triclinic C<sub>8</sub>H<sub>9</sub>NTe [P-1] | HSE06+D3 | calculated minimum direct band gap: 2.545 eV
tetragonal LaAgC [P4/nmm] | r2SCAN | density of states within about 0.2 eV of the Fermi energy: 0.438 states/eV per atom
tetragonal Pb<sub>2</sub>CdSeTe<sub>2</sub> [I4/mmm] | PBEsol (remark: without LO-TO splitting) | highest phonon wavenumber at q = 0 (without LO–TO splitting): 160 cm^-1
Cr4Al23 [P63/mmc] | PBEsol | V/N: 15.2 Å^3/atom
monoclinic HfWO<sub>5</sub> [Pm], +2% biaxial strain in (001), no Poisson relaxation | PBEsol | orientationally averaged effective hole mass (harmonic average): 2.351 m_0 | strain-induced change in total energy: 13.37 meV/atom | ⟨σ<sub>∥</sub>⟩ (tension positive): 8.459 GPa
hexagonal zirconium disilicide (ZrSi<sub>2</sub>) [P6<sub>4</sub>22] | SCAN (remark: doubtful: it includes the strain energy of another functional's geometry) | formation energy from the elements: -0.49 eV atom⁻¹; vs observed: ZrSi2 (C49, Cmcm): formation enthalpy = -159 kJ/mol (298 K)
monoclinic Ti<sub>5</sub>Co<sub>2</sub> [C2/c], under 10 GPa pressure | HSE06 (remark: doubtful: the cell's symmetry or starting geometry may have kept it from a lower structure) | density of states within about 0.4 eV of the Fermi energy: 0.472 states/eV per atom
paraguanajuatite (bismuth selenide), +1.5% axial strain in the [1-100] direction | rev-vdW-DF2 | V/N: 29.1 Å^3/atom; vs observed: unstrained Bi2Se3 (R-3m): volume = 28.38 Å³/atom (diffraction)